First-principles data

r2SCAN run on CsRbSn₂O₃ (R3̄m), under +1.2% shear between [11̄00] and [0001] finished: orientationally averaged effective hole mass (harmonic average) = 0.264 mₑ, strain energy = 0.186 meV/atom, shear component of the stress tensor = 0.186 GPa
PBEsol run on Li2Ba2BiSb (Imma), -2% biaxial strain in the (001) plane finished: theoretical E_gap = 0.00 eV
G0W0+BSE run on coesite (SiO₂) finished: n at 589 nm including e–h interaction = 1.601; vs lab value: refractive index 1.6 (coesite, at 589 nm)
LDA run on TaW₂SnS₈ (P3m1), +3% strain along the [112̄0] axis, no transverse cell relaxation finished: electronic DOS in a window of about ±0.4 eV centered on the Fermi energy = 0.226 states/eV per atom
PBEsol run on brunogeierite (GeFe₂O₄) finished: electronic DOS in a window of about ±0.4 eV centered on the Fermi energy = 0.461 states/eV per atom, spin polarisation of the electronic states near the Fermi level = -98.94 %, maximum local spin moment = 3.560 μB; vs lab value: ordered moment 3 μB (for Fe, give or take 0.1, in a non-coplanar order with six propagation vectors, by neutron diffraction, on a single crystal)
PBEsol run on Mn₂CoAl₃ (P4/mmm), (001) plane strained biaxially by -3% finished: net magnetization = 0.76 μB/atom
PBEsol run on MgVN₂ (R3̄m), magnetic moments reversed on every other (0001) plane finished: average volume per atom = 9.0 Å^3/atom
HSE06 run on ReMo₂Te₆ (C2/m) finished: theoretical E_gap = 0.00 eV
PBEsol run on Sr2ZrTaO6 (I4/m) finished: frequency of the lowest Γ-point optical mode (negative values denote imaginary frequencies) = -49.04 cm-1
PET-OMat-S (machine-learned potential) run on LaRu₁₂ (I4/mmm) finished: Voigt–Reuss–Hill shear modulus = 78.08 GPa, Young's modulus (Voigt–Reuss–Hill average) = 203.0 GPa, C11 = 312.9 GPa, C12 = 90.21 GPa, C13 = 102.5 GPa, C33 = 308.4 GPa
MS-PBEl run on CrIr₇ (Fm3̄m) finished: net magnetization = 0.24 μB/atom
rVV10 run on W2N3 (P63/mmc), +3.6% uniaxial strain along [0001] finished: average volume per atom = 11.9 Å^3/atom
HSE06 run on FePtSi (P6₃/mmc) finished: theoretical E_gap = 0.00 eV
HSE06 run on MgZn₂Cl₆ (C2/m), cell parameters taken from MgMn₂Cl₆ finished: theoretical smallest valence-to-conduction band gap at the same k-point = 5.757 eV
PET-MAD-S 1.6 (machine-learned potential) run on V₄GaSi (P4/mmm) finished: average volume per atom = 13.3 Å^3/atom
HSE06 run on Ni₂Pd₂Au₃In₂ (P1̄), P1̄ ordered phase, 43% dissimilar pairs (remark: doubtful: it includes the strain energy of another functional's geometry) finished: energy difference ΔE with respect to the Cm ordered configuration = -20.58 meV/atom
PBEsol run on CdZnTe₂ (P4̄m2) finished: theoretical E_gap = 0.83 eV
r2SCAN run on CaLaIrZn (Amm2), uniaxial strain ε = -2.25% along [001] finished: electronic DOS in a window of about ±0.2 eV centered on the Fermi energy = 0.607 states/eV per atom, mean Fermi velocity ⟨v_F⟩ = 3.829 10⁵ m/s, strain energy = 2.232 meV/atom, uniaxial stress σ (positive in tension) = -1.400 GPa
r2SCAN run on K₂TlPO₄ (Imm2), (001) plane strained biaxially by -0.75% finished: strain energy = 0.731 meV/atom, direction-averaged in-plane stress σ_ip (positive for tension) = -0.633 GPa
HSE06 run on Cu₂ZnSiS₄ (Pc) finished: average volume per atom = 18.3 Å^3/atom; vs lab value: Cu2ZnSiS4 (Pmn21): volume 18.26 Å³/atom (296 K, diffraction)
PBEsol run on Ag₂Li₂TiS₄ (I4̄2m) finished: Voigt–Reuss–Hill shear modulus = 16.02 GPa, Young's modulus (Voigt–Reuss–Hill average) = 43.32 GPa, C11 = 75.79 GPa, C12 = 33.33 GPa, C13 = 40.05 GPa
HSE06 run on gamma-Ca₂SiO₄ (Pnma) finished: theoretical E_gap = 5.90 eV
PET-OMAD-S+D3(BJ) (machine-learned potential) run on Ag₂Zn₂AlGaTe₆ (P1) finished: incompressibility = 53 GPa
r2SCAN+D3(BJ) run on HfTi₂Se₆ (P3̄1c) finished: enthalpy of formation = -1.38 eV/atom
TASK run on C₄H₅BrN₂O (P1̄) finished: orientationally averaged effective hole mass (harmonic average) = 3.277 mₑ
HSE06 run on RbKCu2C4 (P-4m2), at 6 GPa finished: electron effective mass = 0.32 mₑ
AM05 run on MoRh₈ (I4/mmm) finished: electronic DOS in a window of about ±0.2 eV centered on the Fermi energy = 1.015 states/eV per atom
PBEsol run on CuCrTe2 (R-3m), at 2 GPa finished: net magnetization = 0.75 μB/atom
r2SCAN run on K2LiAlH6 (Fm-3m) finished: enthalpy of formation = -0.37 eV/atom
SCAN run on SrGeH₆ (Fm3̄m) finished: enthalpy of formation = 0.06 eV/atom
PET-OMat-S (machine-learned potential) run on CsTaCl₆ (F4̄3m) finished: incompressibility = 4 GPa
PBEsol run on Hf₄Fe₄Cu₂Rh₂AlIn₃ (Fmm2), (001) plane strained biaxially by +0.5% finished: lattice parameter a = 8.797 Å, lattice constant b = 8.824 Å, c = 12.49 Å, density = 11.24 g/cm3, average distance from each atom to its closest neighbor = 2.637 Å, shortest Al–X distance (X in the first shell) = 2.570 Å